DFT-PBEsol gives ordered Ge0.375Si0.625 (space group Pmm2, #25) a lowest optical phonon frequency at Γ (imaginary shown as negative) of 77.52 1/cm.

DFT-PBEsol predicts that Cs2SnGeI6 (space group P4/m) has a lowest optical phonon frequency at Γ (imaginary shown as negative) of -99.65 1/cm.

MACE-MPA-0 (machine-learned potential) predicts that Ca1 Cu4 Li1 (space group Cmmm, #65) (+0.5% biaxial strain in the (100) plane) has an average volume per atom of 16.2 Å^3/atom.

DFT-PBEsol gives FePt2Ni3 (space group P4/mmm) (+1% biaxial strain in the (001) plane) a lattice parameter a of 2.661 Å, a unit-cell parameter c of 10.44 Å, a density ρ of 13.98 g/cc, a mean nearest-neighbour (NN) spacing of 2.530 Å, a minimum first-shell distance around Pt of 2.598 Å and a longest Pt bond length in the first coordination shell of 2.661 Å.

DFT-r2SCAN predicts that a two-dimensional crystal of Pb1 Se2 Sn1 Te1 (remark: doubtful) has a WF of 5.39 eV.

DFT-PBE predicts that Rb2MnSe2 (space group Ibam) has a longest Rb bond length in the first coordination shell of 4.153 Å.

DFT-PBEsol gives Mo5 N6 Nb1 (space group C2/m, #12) (-1.5% uniaxial strain along [001]) an average DOS within approximately ±0.4 eV of the Fermi level of 0.434 states/eV per atom, a strain energy of 4.958 meV per atom and a uniaxial stress (+ tensile, − compressive) of -10.60 GPa.

DFT (LDA) predicts that ScAlO3 (scandium aluminate) (space group R32, #155) (remark: doubtful) has a mh* (harmonic average over directions) of 1.768 m₀.

PBE+D3(BJ) gives ordered Ge0.25Si0.75O2 (space group P3, #143) (-1.6% uniaxial strain along [0001]) an electron effective mass m* of 0.62 m₀.

DFT (LDA) gives Al1 As2 B1 (space group C2/m, #12) (on the lattice of AlBSb2) a calculated energy band gap of 0.00 eV.

DFT-PBEsol predicts that Ac (actinium) (space group Fm-3m, #225) has an average volume per atom of 42.3 Å^3/atom.

DFT-PBE predicts that C1 Hf1 Si1 Ta1 (space group R3m, #160) (+1.2% biaxial strain in the (0001) plane) has a strain perpendicular to the (0001) plane of -1.618 %.

In experiments on SrTiO3 (Pm-3m), the formation enthalpy is -1671 kJ/mol (298 K, Kubaschewski's thermochemical tables). SevenNet-0 (machine-learned potential) gives tetragonal SrTiO3 (space group I4/mcm) a formation energy of -3.18 eV per atom.

r2SCAN0 gives ordered Sn0.5Si0.5O2 (space group P2, #3) a calculated Eg^dir of 5.699 eV.

r2SCAN+rVV10 gives NaCl-type scandium arsenide an average DOS within approximately ±0.2 eV of the Fermi level of 0.109 states/eV per atom.

PBE+D3(BJ) predicts that Au1 Cl6 Cs2 Na1 (space group I4/mmm, #139) (+1.2% biaxial strain in the (110) plane) has a strain energy of 0.926 meV per atom and an average in-plane normal stress (+ tensile, − compressive) of 0.385 GPa.